Simulation summary

LDA predicts that Hg<sub>3</sub>Zn<sub>5</sub>S<sub>8</sub> (#6) (uniaxial strain ε = +1% along [010]) has an average volume per atom of 20.8 A^3/atom.

GGA-PBE gives Mn<sub>6</sub>AgZnN<sub>2</sub> (#123) a magnetic moment of 1.01 μ_B/atom.

MACE-MPA-0 (machine-learned potential) predicts that KScNb<sub>2</sub>O<sub>6</sub> (#38) (remark: without LO-TO splitting) has an ω<sub>max</sub>(Γ) of 611 cm-1.

RPBE predicts that Li2AuPtCd4 (R3m) has a near-Fermi-level density of states (DOS, window half-width ≈ 0.2 eV) of 0.286 states/eV per atom.

PBE+U predicts that V<sub>2</sub>Mn<sub>2</sub>InO<sub>10</sub> (#12) has an average volume per atom of 12.8 A^3/atom.

non-SCC DFTB (tight binding) gives SiO<sub>2</sub> (#46) (+1.6% isotropic strain within the (001) plane) an average volume per atom of 17.4 A^3/atom. Experiment gives unstrained SiO2 (P3121) a volume of 12.58 Å³/atom (diffraction).

PBE+D3 predicts that Mg<sub>2</sub>GeSiN<sub>4</sub> (#7) (under 10 GPa) has an average volume per atom of 10.8 A^3/atom.

GGA-PBEsol gives AuInSn2 (P-3m1) a near-Fermi-level density of states (DOS, window half-width ≈ 0.2 eV) of 0.352 states/eV per atom and a mean Fermi velocity ⟨v<sub>F</sub>⟩ of 9.372 10⁵ m/s.

GGA-PBE gives Sc5In2N7 (R-3m) (+1.5% biaxial strain in the (0001) plane) a directionally averaged hole effective mass (harmonic mean) of 0.578 m_e, a strain energy E<sub>s</sub> of 6.871 meV per atom and an avg. in-plane stress (+ = tension) of 6.203 GPa.

GGA-PBEsol predicts that Sn3As5 (R3m) (at 1 GPa) has a lattice constant a of 7.965 angstrom, a cell parameter along the c axis of 9.924 angstrom, a ρ<sub>calc</sub> of 6.676 g/cm3, a mean nearest-neighbour distance of 2.650 angstrom and a Sn-site bond length averaged over the 6 nearest neighbours of 2.840 angstrom.

GGA-PBE gives ZrSi<sub>2</sub>N<sub>4</sub> (#6) (uniaxially strained by -3.6% along [010], zero transverse strain) (remark: doubtful: the k-points may have missed a band edge, or a crossing of bands) a CBM effective mass of 1.08 m_e.

PET-OMAD-S (machine-learned potential) predicts that NaCl-type SnS (remark: without LO-TO splitting) has an ω<sub>max</sub>(Γ) of 45 cm-1.

r²SCAN gives WSSe (#187) (P-6m2-ordered, unlike-pair fraction 7%) (remark: doubtful: it includes the strain energy of another functional's geometry) a formation energy per atom of -0.73 eV per atom.

LDA predicts that In<sub>2</sub>GaP<sub>3</sub> (#8) (ordered Cm structure) has a directionally averaged hole effective mass (harmonic mean) of 0.151 m_e and an energy difference ΔE with respect to the Imm2 ordered configuration of 8.165 meV per atom.

RPBE gives Sr<sub>2</sub>NbSnO<sub>6</sub> (#12) a near-Fermi-level density of states (DOS, window half-width ≈ 0.2 eV) of 0.183 states/eV per atom.

r²SCAN+D3(BJ) predicts that In<sub>6</sub>P<sub>5</sub>As (#8) (remark: doubtful: it includes the strain energy of another functional's geometry) has a formation energy per atom of -0.37 eV per atom.

PET-MAD-S 1.6 (machine-learned potential) gives SiSn (#51) (-0.8% isotropic strain within the (001) plane) a strain energy E<sub>s</sub> of 1.050 meV per atom and an avg. in-plane stress (+ = tension) of -0.786 GPa.

revPBE gives Al3P2As (P3m1) a directionally averaged hole effective mass (harmonic mean) of 0.320 m_e.

rev-vdW-DF2 gives HfPtSe4 (C2/m) (-0.8% biaxial strain in the (100) plane) an average volume per atom of 23.3 A^3/atom.

GGA-PBE predicts that SrCaVO4 (I4mm) (+4.5% shear strain between [110] and [001]) has a calculated energy band gap of 0.00 eV.

GGA-PBE predicts that Mg<sub>5</sub>Zn<sub>3</sub>S<sub>8</sub> (#160) has a calculated smallest direct gap of 0.968 eV.

GGA-PBE gives ZrSiO<sub>4</sub> (#3) an average volume per atom of 18.8 A^3/atom. In the lab, ZrSiO4 (I41/amd) shows a volume of 10.93 Å³/atom (diffraction).

PET-OMat-S (machine-learned potential) predicts that NaAs (#19) has a Voigt–Reuss–Hill shear modulus of 7.80 GPa, a modulus of elasticity (Hill average) of 20.98 GPa, an isotropic Poisson ratio (VRH) of 0.344, a longitudinal wave speed c<sub>L</sub> in a polycrystal of 3.174 km s⁻¹, a transverse elastic wave velocity in the polycrystal of 1.547 km s⁻¹ and an elastic-constant Debye temperature T<sub>D</sub> of 177.1 K.

PBE+U gives Pb<sub>2</sub>ZrTiO<sub>6</sub> (#123) (remark: doubtful) a directionally averaged hole effective mass (harmonic mean) of 1.661 m_e.

GGA-PBEsol predicts that Ba<sub>3</sub>ZrTi<sub>2</sub>O<sub>9</sub> (#123) has an average volume per atom of 13.4 A^3/atom.

PBE+D3(BJ) gives SrAgAs (#194) (uniaxial strain ε = +2.4% along [1-100]) (remark: doubtful: differences from other cells or methods may come from unequal k-meshes, smearings or other settings) a minimum optical phonon frequency ω<sub>min</sub> at the Γ point (imaginary modes negative) of 39.57 cm-1.

vdW-DF-cx gives MoReTe4 (P-6m2) a magnetic moment of 0.02 μ_B/atom.

GGA-PBE gives HfTiSi<sub>2</sub> (#26) (-0.75% isotropic strain within the (001) plane) a lattice constant a of 3.691 angstrom, a b-axis lattice constant of 5.104 angstrom, a cell parameter along the c axis of 6.794 angstrom, a ρ<sub>calc</sub> of 7.331 g/cm3, a mean nearest-neighbour distance of 2.527 angstrom and a d<sub>min</sub>(Ti–first shell) of 2.647 angstrom.

HSE06@PBE gives SnO<sub>2</sub> (#194) a calculated energy band gap of 3.50 eV. In the lab, SnO2 (P42/mnm) shows a band gap of 3.6 eV (bulk).

GGA-PBEsol gives TaNbSb2O10 (Pm) (+1.5% biaxial strain in the (100) plane, other dimensions held) a mean nearest-neighbour distance of 1.938 angstrom, a d<sub>min</sub>(O–first shell) of 1.865 angstrom and a distance from oxygen to the furthest atom in its first coordination sphere of 2.241 angstrom.

PET-OMat-S+D3(BJ) (machine-learned potential) gives LaScB<sub>2</sub>S<sub>6</sub> (#148) a minimum optical phonon frequency ω<sub>min</sub> at the Γ point (imaginary modes negative) of -60.90 cm-1.

LDA gives an isolated sheet of Al<sub>4</sub>Te<sub>2</sub>SeS (remark: doubtful) an ionisation energy of 5.22 eV.